First-principles data

Task: estimate the r²SCAN result for the monoclinic Sr₂ScZrO₆ (010) surface (No. 14) (11.6 Å film).
Answer: calculated electronic band gap 0.00 eV

Q: What does HSE give for Nb4V2C3 (P31m)?
A: The calculated electronic band gap is 0.00 eV.

Q: What does BEEF-vdW give for a (11-20) surface slab of BaYZn₂Ge₂ (about 8 Å thick (on the ordered crystal's own axes), with Hg for the outermost Zn)?
A: The calculated electronic band gap is 0.00 eV.

Task: estimate the HSE03 result for orthorhombic Cu₅Sn (No. 65).
Answer: calculated electronic band gap 0.00 eV
In experiments on Cu5Sn (phase not stated), the band gap is 0 eV (metallic, no gap).

Q: What does r²SCAN give for tetragonal Pb₃SnSe₄ (No. 139) (remark: doubtful: the gap is so narrow that the bands may be crossed or inverted)?
A: The calculated electronic band gap is 0.07 eV.

Q: What does HSE give for triclinic Co₈P₈Te₅Se₃ (No. 1)?
A: The calculated electronic band gap is 1.08 eV.

Task: estimate the HSE result for the tetragonal SnPtO₄ (110) surface (No. 109) (9.3 Å film).
Answer: calculated electronic band gap 1.91 eV

Q: What does HSE give for a (11-20) film of YTlGeBr6 (about 14 Å thick (on the ordered crystal's own axes))?
A: The calculated electronic band gap is 4.07 eV.

Task: estimate the GGA-PBEsol result for the tetragonal Ti₃Sb (101) surface (No. 140) (7.0 Å film).
Answer: calculated electronic band gap 0.00 eV
Experimentally, bulk Ti3Sb (phase not stated) has a band gap of 0 eV (a metal, no gap).

Task: estimate the HSE result for tetragonal ordered MgS₀.₅Te₀.₅ (No. 122).
Answer: calculated electronic band gap 3.35 eV

Q: What does r²SCAN give for the tetragonal HfAg₄Zn₅ (110) surface (No. 123) (6.5 Å film)?
A: The calculated electronic band gap is 0.00 eV.

Task: estimate the HSE result for rhombohedral GaGeSb (No. 166).
Answer: calculated electronic band gap 0.00 eV

Task: estimate the HSE06+D3(BJ) result for monoclinic TiHfTaSe₆ (No. 8).
Answer: calculated electronic band gap 0.00 eV

Q: What does HSEsol give for hexagonal Ca₃Pt₂In₃ (No. 189)?
A: The calculated electronic band gap is 0.00 eV.

Task: estimate the r2SCAN+rVV10 result for the tetragonal PtPd₃Ni₄ (100) surface (No. 139) (5.7 Å film).
Answer: calculated electronic band gap 0.00 eV

Task: estimate the HISS result for the rhombohedral LiInSe₂ (10-10) surface (No. 166) (11.2 Å film).
Answer: calculated electronic band gap 0.00 eV
As measured, bulk LiInSe2 (Pna21) has a band gap of 2.83 eV (300 K, UV-vis-NIR transmission).

Q: What does r²SCAN give for TaCu2Zn3 (P4/mmm)?
A: The calculated electronic band gap is 0.00 eV.

Task: estimate the PBEsol+DMFT result for the cubic Ni₂Si (111) surface (No. 225) (6.1 Å film).
Answer: calculated electronic band gap 0.00 eV
Measurements on bulk Ni2Si (Pnma) find a band gap of 0 eV (metallic, no gap).

Task: estimate the HSE12+SOC result for the tetragonal CuHg₂BS₄ (100) surface (No. 82) (8.2 Å film) (remark: doubtful: a missing or small moment may come from starting with too little spin, or none).
Answer: calculated electronic band gap 0.00 eV

Task: estimate the HISS+SOC result for orthorhombic Ru₂NiCuAl₄ (No. 47).
Answer: calculated electronic band gap 0.00 eV

Q: What does r2SCANh give for monoclinic Ga₆AlInAs₇Sb (No. 8)?
A: The calculated electronic band gap is 1.12 eV.

Task: estimate the HSE result for RhAl2 (P-62m).
Answer: calculated electronic band gap 0.00 eV

Task: estimate the GGA-PBEsol result for monoclinic Zr₃TiCo₄Ge₄ (No. 6).
Answer: calculated electronic band gap 0.00 eV

Task: estimate the QSGW result for monoclinic K₂MgZrSeS₃ (No. 6).
Answer: calculated electronic band gap 2.60 eV

Q: What does optB86b-vdW give for the trigonal Y₂CN₂O₂ (11-20) surface (No. 164) (5.5 Å film)?
A: The calculated electronic band gap is 2.49 eV.

Q: What does sX-LDA give for Pt2BiSbAs2 (P21)?
A: The calculated electronic band gap is 0.00 eV.

Task: estimate the r²SCAN result for a (110) surface slab of ScAg₈Zn₂ (about 8 Å thick (on the ordered crystal's own axes), with Cd for the outermost Ag).
Answer: calculated electronic band gap 0.00 eV

Task: estimate the optPBE-vdW result for the monoclinic TiAg₂Cu₃Al₄ (010) surface (No. 8) (4.1 Å film).
Answer: calculated electronic band gap 0.00 eV

Q: What does HSE give for the hexagonal ScPtSn (11-20) surface (No. 186) (9.0 Å film)?
A: The calculated electronic band gap is 0.00 eV.

Task: estimate the HSE result for the orthorhombic Hf₃Pd₂NiGaAl₂ (010) surface (No. 38) (18.2 Å film).
Answer: calculated electronic band gap 0.00 eV

Q: What does HSE give for the orthorhombic YNiIn₂ (001) surface (No. 63) (7.3 Å film)?
A: The calculated electronic band gap is 0.00 eV.

Q: What does HISS+SOC give for Cd3STe2 (Imm2)?
A: The calculated electronic band gap is 1.52 eV.